Benchmark for CeSi2 (I41/amd)

Formation energy. Calculations give -0.676 eV/atom with DFT (r2SCAN), -0.636 eV/atom with BEEF-vdW and -0.654 eV/atom with DFT-PBE. Measurements give -50 kcal/mol, or -0.723 eV/atom (formation enthalpy, 298 K).

Lattice constant a. Calculations give 4.098 Å with DFT (r2SCAN) and 4.046 Å with DFT-PBEsol. In the lab it is 4.156 Å (diffraction) and 4.175 Å (ThSi2 type, X-ray diffraction).

Lattice constant c. Calculations give 14.05 Å with DFT (r2SCAN) and 14.06 Å with DFT-PBEsol. Measurements give 13.848 Å (ThSi2 type, X-ray diffraction), 13.9 Å (ThSi2 type, X-ray diffraction) and 13.84 Å (diffraction).